KH2PO3Te [Cm, No. 8] by GGA-PBEsol → calculated band-gap energy 2.94 eV
NOClF4 [I4cm, No. 108] by r2SCAN+D3(BJ) → calculated band-gap energy 2.28 eV
rock-salt KBr, uniaxially strained by -3% along [111] by HSE → calculated band-gap energy 5.50 eV; vs experimental value: unstrained KBr (Fm-3m): band gap = 7.6 eV
CaS2C2O6F6 [R-3] by HSE06+D3(BJ) → calculated band-gap energy 8.62 eV
ScIrCoGe [F-43m, No. 216], pressure: 15 GPa by GGA-PBEsol → calculated band-gap energy 0.00 eV
CoNi2Se4 [C2/m, No. 12], (010) biaxial strain, ε∥ = +1%, ε⊥ = 0 by TM → calculated band-gap energy 0.00 eV
Cr2PdTe6 [P-31m, No. 162], uniaxially strained by +1% along [11-20] by HSE → calculated band-gap energy 0.00 eV
Hf2Co [I4/mcm, No. 140], in the unit cell of Ta2Co by HSE → calculated band-gap energy 0.00 eV; vs experimental value: unstrained Hf2Co (E9_3, Fd-3m): band gap = 0 eV (a metal, no gap)
Lu3AlO6 [Cmc21], +1.2% biaxial strain in the (100) plane by r²SCAN → calculated band-gap energy 4.67 eV
LaLuAl2O6 [P4/mmm, No. 123] by HSE → calculated band-gap energy 4.73 eV
Ta6CrOsRu4 [Immm, No. 71], pressure: 1.5 GPa by GGA-PBEsol → calculated band-gap energy 0.00 eV
AgGaO2 [Pna21], +1.8% shear strain between [001] and [010] by HSE → calculated band-gap energy 1.86 eV; vs experimental value: unstrained AgGaO2 (β, cristobalite structure, Pna21): band gap = 2.18 eV
Mn4GaGe3 [R3, No. 146], (10-10) biaxial strain, ε∥ = +3.6%, ε⊥ = 0 by PBEsol+DMFT → calculated band-gap energy 0.00 eV
C17H15NO4 [P1, No. 1], pressure: 3 GPa by rVV10 → calculated band-gap energy 2.05 eV
Ti5Ag3Ga2 [P3m1, No. 156] by GGA-PBEsol → calculated band-gap energy 0.00 eV
C9H4Cl3IO [P-1, No. 2], pressure: 3 GPa by HSE06+D3(BJ) → calculated band-gap energy 4.11 eV
Li5NBr2 [Immm, No. 71] by DD-RSH-CAM → calculated band-gap energy 4.41 eV
MgGeO3 [P21/m, No. 11], uniaxially strained by -1.5% along [010] by SCAN0 → calculated band-gap energy 6.35 eV; vs experimental value: unstrained MgGeO3 (Pbca): optical gap = 5.68 eV (polycrystal, 295 K, diffuse reflectance)
RuNi5 [Amm2, No. 38], +2.4% biaxial strain parallel to (010) by PBEsol+DMFT → calculated band-gap energy 0.00 eV
Ag3SO4F [P-43m, No. 215] by r²SCAN → calculated band-gap energy 1.17 eV
HfFeAl5 [P4/mmm], at 2.5 GPa by HSE → calculated band-gap energy 0.00 eV
NiCo2TiO6 [R3] by GGA-PBEsol → calculated band-gap energy 0.28 eV
V3Co2Ga3 [P-62m, No. 189] by r²SCAN → calculated band-gap energy 0.00 eV
MgMn2O4 [R3m, No. 160] by r²SCAN (remark: not the ground state) → calculated band-gap energy 0.00 eV
MoCo3Si4 [R3, No. 146] by GGA-PBEsol → calculated band-gap energy 0.00 eV
Sc3HfN4 [Cmmm], -3% uniaxial strain along [001] by HSE → calculated band-gap energy 0.00 eV
Pt3PdS8 [R-3m, No. 166] by HSE06+D3(BJ) → calculated band-gap energy 0.95 eV
AgAlSiTe4 [I-4, No. 82], +2.4% strain along [001], no Poisson relaxation by SCAN+rVV10 → calculated band-gap energy 1.40 eV
RhCoNi2Ag2 [Cm] by HSE → calculated band-gap energy 0.00 eV
LaCdGa2Al4 [P4/mmm, No. 123] by HSE → calculated band-gap energy 0.00 eV
Pd5PbAs [P4/mmm], -2.4% biaxial strain in the (001) plane by DFT-LDA → calculated band-gap energy 0.00 eV
Cd6S5Te [R3], at 6 GPa by HSE → calculated band-gap energy 2.14 eV